DFT results

We ran HSE06+rVV10 on r2SCAN+rVV10 geometries on one Li atom on free-standing monolayer 1H-WSe2 with O in place of one Se of the upper face (where it lands from above, in a periodic sheet of 81 atoms) (remark: the spin state depends on the k-mesh) and found that its HOMO level, with the atom-side vacuum level as zero is -3.56 eV and its LUMO level, with the atom-side vacuum level as zero is -3.29 eV.
When Mo on Al's site in a stack of amorphous Al2O3 between Mo(110) electrodes (2.3 Å from the electrode's outer plane at interface 1, at a site bonded to 4 O, 8.9×10¹³ per cm²) is calculated with GGA-PBEsol (remark: one site in one model; the defect moves or rebonds away from this site; includes another atom's leaving its site; includes a wider rearrangement of the stack; not checked against measurements), the formation energy at the electrode's Fermi level (against bcc Mo and fcc Al) is 2.39 eV.
When an isolated pair of neutral W and Os atoms (lowest electronic state found, head-on collision, by centre-of-mass energy) is calculated with scalar-relativistic LDA (remark: not checked against measurements), the minimum interatomic separation R_min in a collision at 300 eV is 0.981 Å, the minimum interatomic separation R_min in a collision at 1000 eV is 0.760 Å and the minimum interatomic separation R_min in a collision at 3000 eV is 0.579 Å.
When a lone Mo ad-atom directly on ZrN(100), with no layer in between is calculated with RPBE (remark: the same calculation in r2SCAN+rVV10 missed its lab check on barriers; the program warned about an electronic state), the Ed (hopping, easiest direction) is 1.320 eV.
We ran transition-state theory on optB88-vdW//r2SCAN+rVV10 on HfCl4 adsorbed on a full inhibitor layer of butanethiol (bound by BuSH → C4H9S* + H*; 4.4 per nm²), less one molecule per cell, on bare Pnma-NiSi(010) (b < a, c) (1.13 nm² cell) (remark: not checked against measurements; the reference layer relaxed to a lower form; the slab has a lower form; with estimated vibrations) and found that its Arrhenius activation energy Ea,des for desorption of the intact molecule, T = 250 °C is 1.28 eV, its 150 °C rate constant for desorption as the intact molecule, as log10(k/s⁻¹) is 2.7, its 250 °C rate constant for desorption as the intact molecule, as log10(k/s⁻¹) is 5.6 and its 350 °C rate constant for desorption as the intact molecule, as log10(k/s⁻¹) is 7.6.
We ran r2SCAN ΔSCF on interstitial Ge in diamond-cubic Ge [Fd-3m] (at the measured lattice, charge 0, atom: Ge with 5 Ge at 2.44 to 2.62 Å, bonded to the defect's own Ge) (remark: such values missed their lab check; one k-point can split like atoms by about 0.3 eV) and found that its change in germanium 2p binding energy from its perfect-crystal value is 0.10 eV, its initial-state component of the germanium 2p XPS chemical shift, referenced to the defect-free host is 0.20 eV and its core-hole screening component of the germanium 2p XPS chemical shift vs. the defect-free crystal is -0.10 eV.
When an H atom (neighbours Ga at 1.55 Å (which has 3 O); nearest O at 2.48 and 2.64 Å) at an O vacancy holding one H (charge -1; as H on metal; the missing O was bonded to 3 Ga; nearest metals Ga at 1.4 Å, In at 2.1 Å, Zn at 2.4 Å, Ga at 3.3 Å and Ga at 3.4 Å) in amorphous oxide with a metal composition of In:Ga:Zn = 1:3:2 is calculated with HSE06 on r2SCAN geometries (remark: such values missed their lab check, which had only other elements; a learned potential made the glass; metals trap two of the electrons, and in HSE06 such forms are almost never as stable as charge +1), the C_Q(²H) is 0.075 MHz and the asymmetry parameter of the nuclear quadrupole interaction is 0.09.
When the reactant complex of the gas-phase ligand exchange RhF6 + SiH2Cl2 → RhHF5 + SiHCl2F (quartet) is calculated with r2SCAN-D4//ωB97X-D3(BJ) (remark: not checked against measurements), the 298 K enthalpy referenced to the isolated reactants is 38.8 kJ mol⁻¹.
We ran transition-state theory on HSE06-D3(BJ)//r2SCAN+rVV10 with a CCSD(T) cluster correction on the reaction GeCl2(g) + H* → GeHCl2* (insertion in a surface bond) at a surface Si atom on H-covered Si(001)-2×1 (2.36 nm² cell) (remark: not checked against measurements) and found that its log10 of the barrier-crossing rate in s⁻¹ per vacant site from the gas phase at 400 °C and 1 Torr is -3.9, its log10 of the barrier-crossing rate in s⁻¹ per vacant site from the gas phase at 600 °C and 1 Torr is -2.6, its log10 of the barrier-crossing rate in s⁻¹ per vacant site from the gas phase at 800 °C and 1 Torr is -1.8, its log10 of the barrier-crossing rate in s⁻¹ per vacant site from the gas phase at 1000 °C and 1 Torr is -1.2, its log10 k for the surface reaction of the adsorbed reactant (k in s⁻¹, 400 °C) is 3.5 and its log10 k for the surface reaction of the adsorbed reactant (k in s⁻¹, 600 °C) is 5.6.
When an isolated pair of neutral Ge and Br atoms (lowest electronic state found, head-on collision, by centre-of-mass energy) is calculated with scalar-relativistic CCSD(T) (remark: not checked against measurements), the minimum interatomic separation R_min in a collision at 1000 eV is 0.603 Å.
When the Cu(100) slab with a single Ti-for-Cu substitution at 1.8 Å depth is calculated with rev-vdW-DF2 (remark: this method missed its lab check on pure metals), the Ti-for-Cu substitution energy vs. solid titanium and copper is -0.02 eV and the seg. energy (ref. like site at depth 5.4 Å, negative favors this site) is -0.09 eV.
When the reaction CCCC* → 2 C2* on Si-terminated C54-TiSi2(111) is calculated with rev-vdW-DF2 (remark: not checked against measurements; the surface itself rearranges), the ΔrE for separately adsorbed species is 0.14 eV.
When O2(ads) → 2 O(ads) on Rh(211) with 16.9 preadsorbed O atoms per nm² (1.07 nm² cell) is calculated with optB88-vdW//rev-vdW-DF2 (remark: the same calculation in rev-vdW-DF2 missed its lab check on clean surfaces' barriers; the surface itself rearranges; an adsorbed state may be short-lived; the layer has a lower arrangement that the search missed; may include a further rebuilding of the surface; the layer is metastable; the products may have a lower form, or attract), the activation energy of the reverse reaction from the separately adsorbed products is 0.60 eV.
We ran binary-encounter-Bethe (BEB) theory on Hartree-Fock orbitals with an ωB97M-V threshold on gaseous Sn(hmds) (name: (bis(trimethylsilyl)amido)tin) (remark: not checked against measurements) and found that its electron-impact TICS at 8 eV is 0.727 Å², its electron-impact TICS at 10 eV is 1.40 Å², its electron-impact TICS at 12 eV is 2.50 Å², its electron-impact TICS at 15 eV is 5.25 Å², its electron-impact TICS at 20 eV is 12.3 Å² and its electron-impact TICS at 30 eV is 21.7 Å².
When gaseous AlMe(NH3) (name: ammine(methyl)aluminium) is calculated with ωB97M-V//ωB97X-D3(BJ), the cation energy change on optimisation from the neutral molecule's geometry is -0.31 eV.
We ran harmonic transition-state theory on r2SCAN+rVV10//rev-vdW-DF2 on the surface reaction MoO2Br2_ads → MoO2Br_ads + Br_ads on Mo(110) with 10.7 × 10¹⁴ cm⁻² of preadsorbed O (1.12 nm² cell) (remark: the same calculation in rev-vdW-DF2 missed its lab check on clean surfaces' barriers; the layer rearranges into a higher form than its reference, and a lower one may exist; it may split as it lands; the layer has a lower arrangement that the search missed; the barrier may be too high, as the path starts above the reactants' lowest state) and found that its log10 of the rate constant of the forward reaction in s⁻¹ at 200 °C is 6.0, its log10 of the rate constant of the forward reaction in s⁻¹ at 300 °C is 7.3 and its log10 of the rate constant of the forward reaction in s⁻¹ at 400 °C is 8.1.
We ran r2SCAN+rVV10 on the reaction Hf(OtBu)4 → C16H35HfO4* + H* (by C-H scission; Hf(OtBu)4 = tetrakis(tert-butoxo)hafnium) at a full inhibitor layer of ethanol (bound by EtOH → C2H5O* + ½ H2; 5.7 per nm²), less one molecule per cell, on bare ruthenium(0001) (1.57 nm² cell) (remark: not checked against measurements; the inhibitors move aside, over an unknown barrier) and found that its reaction energy before product desorption, relative to the separated reactants is -0.49 eV.
When gadolinium replacing tungsten (Gd_W) in tungstenite (WS2) [P6_3/mmc] is calculated with G₀W₀@r2SCAN + r2SCAN+rVV10 relaxation energies (remark: a charge may not be stable; a doubtful quasiparticle; not converged with the cell's size; not checked against measurements; 4f levels left out), the (2-/3-) CTL above the VBM is 1.60 eV.
We ran PBEsol ΔSCF on r2SCAN geometries on Ta on Ga's site in InGaZnO4 [P2/m] (Ga and Zn ordered in rows, charge +2, atom: Ga with 4 O at 1.85 to 1.91 Å, 3.3 Å from the defect) (remark: such values missed their lab check, which had only other elements) and found that its change in gallium 2p binding energy from its perfect-crystal value is 0.90 eV.
When one NO molecule in fluorosilicate glass (SiOF) with 7% F (modelled as Si36F8O68) (at one cell's lowest site, centred 3.01 Å from the nearest atom of the undisturbed glass, closest contact N to F 2.92 Å, at rest) is calculated with r2SCAN+rVV10 (remark: the glass is a bond-switching model; the search can miss sites where the gas takes an electron or reacts), the net Bader charge on the molecule is 0.00 e, the fraction of the free-molecule spin retained on the molecule is 1, the molecular bond length d is 1.168 Å, the largest atomic displacement u_max (glass atoms only) is 0.05 Å and the deformation energy of the glass is 0.00 eV.
We ran r2SCAN meta-GGA on Heusler Cu2ScAl and found that its lattice constant a is 6.1594 Å. In the lab, Cu2ScAl (Fm-3m) shows a = 6.199 Å.
When gaseous NMe3⁺ (doublet, cation of: trimethylamine) is calculated with ωB97X-D3(BJ), the length of the shortest C-H bond is 1.096 Å, the maximum C–H bond length is 1.104 Å and the C–N bond length is 1.445 Å.
We ran r2SCAN meta-GGA on Tl-doped In2O3 (Ia-3, 6.25% of In sites substituted, 1.9×10²¹ cm⁻³) (periodic array of neutral dopants, site beside 6 O, at the undoped r2SCAN lattice, site symmetry 2) (remark: not checked against measurements; another form is close in energy, and other methods may prefer it) and found that its dopant-induced linear strain normalized to dopant density is 1.44 Å3 and its theoretical strain-induced band-gap shift (dopant lattice strain only) is -0.047 eV.
When free-standing TiO2(110) (α-PbO2-type parent phase, Pbcn, No. 60, thickness of 6 cation layers) (indexed on a 4.5 × 5.5 × 4.9 Å cell, bare) is calculated with LDA on r2SCAN+rVV10 geometries (remark: not checked against measurements; these methods wrongly put other TiO2 phases below rutile), the ΔE vs. bulk rutile (P42/mnm) is 189.2 meV per cation and the energy of the bulk counterpart above bulk rutile (P42/mnm) is -28.2 meV per cation.